Calculated properties

PBE gives Mn₃HgS₃Se (space group Pm, #6) a magnetic moment of 1.88 μB per atom.
PBE predicts that LaNi2Ge2 (space group I4/mmm) has a density of states within about 0.2 eV of the Fermi level of 0.787 states/eV per atom.
PET-OMat-S (machine-learned potential) predicts that Co₅Pt₂Cu (space group P3m1, #156) has a formation energy of 0.03 eV per atom.
PBE+D3(BJ) gives HfPtSSe₃ (space group P3m1, #156) (strained +1.5% in shear between [112̄0] and [0001]) a density of states within about 0.2 eV of the Fermi level of 0.108 states/eV per atom, an energy relative to the unstrained cell of 0.273 meV/atom and a shear stress of 0.271 GPa.
Measurements on unstrained Sr3Ti2O7 (I4/mmm) find a = 3.899, c = 20.31 Å (X-ray and neutron powder diffraction). PBE predicts that Ruddlesden–Popper Sr₃Ti₂O₇ (space group I4/mmm, #139) ((001)-plane biaxial strain: -1%) has a lattice constant a of 3.895 Å, a lattice constant c of 20.62 Å, a density of 4.996 g/cm³, a mean distance to the nearest neighbour of 2.119 Å, a shortest distance from O to its first shell of neighbours of 1.948 Å and a longest distance from O to its first shell of neighbours of 2.014 Å.
PBEsol gives Ta₃Nb₂C₅ (space group C2/m, #12) ((001)-plane biaxial strain: +2%) a density of states within about 0.2 eV of the Fermi level of 0.336 states/eV per atom, an energy relative to the unstrained cell of 18.86 meV/atom and a mean in-plane stress, positive in tension of 13.38 GPa.
MACE-MPA-0 (machine-learned potential) gives PdAu4 (space group C2/m) (+3% biaxial strain in the (010) plane) a volume of 17.9 Å³ per atom.
BLYP predicts that HfZrCN (space group P4/mmm, #123) (remark: without LO-TO splitting) has a highest zone-center phonon of 502 cm⁻¹.
TPSS predicts that L12 Cu₃Ag (space group Pm3̄m, #221) ((001)-plane biaxial strain: +2%) (remark: doubtful) has a density of states within about 0.2 eV of the Fermi level of 0.271 states/eV per atom.
PBE gives YSc₃AlN₅ (space group Cm, #8) a formation energy of -1.68 eV per atom.
PW91 gives LaYO3 (space group P3m1) (+1.2% biaxial strain in the (0001) plane) an electron effective mass of 1.03 electron masses.
LDA gives Al3P2As (space group Imm2) (on the lattice of Ga3P2As) a calculated band gap of 1.31 eV.
PBEsol gives TiVO₄ (space group Pmc2₁, #26) a density of states within about 0.4 eV of the Fermi level of 0.250 states/eV per atom, a spin polarisation near the Fermi level of 64.35 % and a largest spin moment on one atom of 0.701 μB.
SevenNet-l3i5 (machine-learned potential) gives Al₂PAs (space group R3m, #160) ((0001)-plane biaxial strain: -0.5%) an energy relative to the unstrained cell of 0.608 meV/atom and a mean in-plane stress, positive in tension of -0.866 GPa.
PBEsol predicts that InAlN2 (space group R-3m) (-0.5% biaxial strain in the (0001) plane) has a volume of 10.3 Å³ per atom.
Experimentally, unstrained LiCl (NaCl structure, Fm-3m) has a band gap of 9.4 eV. RPBE gives lithium chloride (space group P6₃mc, #186) (uniaxially strained by -0.8% along [0001]) a calculated smallest direct gap of 6.053 eV.